First-principles data

Within r²SCAN+SOC, Ge1 Ti1 Y1 (P4/nmm) is found to have a volume per atom of 21.0 Å3/atom. Experiment gives it a volume of 20.85 Å³/atom (diffraction).

Within PET-OMat-S (machine-learned potential), Li3 Se2 Ta1 Te2 (Cmm2) is found to have a volume per atom of 33.9 Å3/atom.

Within HSE, ZrMo4 (R-3m) is found to have a volume per atom of 16.4 Å3/atom.

Within DFT-LDA, Tl2CdZnF6 (P4/mmm) (at 2 GPa) is found to have a volume per atom of 14.3 Å3/atom.

Within GGA-PBEsol, Al2 Ni1 Pt1 (Fm3̄m) is found to have a volume per atom of 13.1 Å3/atom.

BaAl2PtSi (I4mm) was studied in r²SCAN, where its volume per atom equals 21.1 Å3/atom.

Within DFT-LDA, B3 Cr1 (R3̄m) is found to have a volume per atom of 7.6 Å3/atom.

Mg2Cd2ZnTe5 (R3m) was studied in r²SCAN+D3(BJ)-ATM, where its volume per atom equals 32.8 Å3/atom.

Within GGA-PBEsol, Sc2SnN (R-3m) is found to have a volume per atom of 16.6 Å3/atom.

Within r²SCAN, Ag1 Au1 Sc1 (I4mm) is found to have a volume per atom of 18.4 Å3/atom.

As3 B4 P1 (P4̄3m) was studied in r²SCAN, where its volume per atom equals 13.2 Å3/atom.

Within r²SCAN, Nb1 Ni2 (Immm) is found to have a volume per atom of 12.8 Å3/atom.

Within TPSS, Co1 Mo1 (P4/mmm) is found to have a volume per atom of 12.7 Å3/atom.

CaTiGa (P4/nmm) was studied in HSE12s+SOC, where its volume per atom equals 23.5 Å3/atom.

Al1 Ga1 In3 Sb5 (R3m) was studied in GGA-PBEsol, where its volume per atom equals 32.3 Å3/atom.

Within PET-OMat-S (machine-learned potential), Mg5 O6 Zn1 (P2/m) is found to have a volume per atom of 9.7 Å3/atom.

Bi1 In1 S2 (R3̄m) was studied in PET-OMat-S (machine-learned potential), where its volume per atom equals 26.8 Å3/atom.

Within PET-OMAD-S (machine-learned potential), Al3 Mg1 Zn2 (P2/m) is found to have a volume per atom of 16.3 Å3/atom.

Within r²SCAN+D3(BJ), Al1 B2 N3 (Cmc2₁) (at 4 GPa) is found to have a volume per atom of 7.1 Å3/atom.

copper(I) tetracyanoborate (P4̄3m) was studied in r²SCAN, where its volume per atom equals 15.6 Å3/atom.

Within GAM, ruthenium monosilicide (C2/m) is found to have a volume per atom of 14.3 Å3/atom.

hafnium diselenide (R3̄m) (+3% biaxial strain in the (0001) plane) was studied in r²SCAN+D3(BJ), where its volume per atom equals 26.8 Å3/atom.

Ta4Mo3 (P6/mmm) was studied in DFT-LDA, where its volume per atom equals 16.7 Å3/atom.

Cl1 K2 O1 Rb1 (P4/mbm) was studied in SevenNet-l3i5 (machine-learned potential), where its volume per atom equals 29.5 Å3/atom.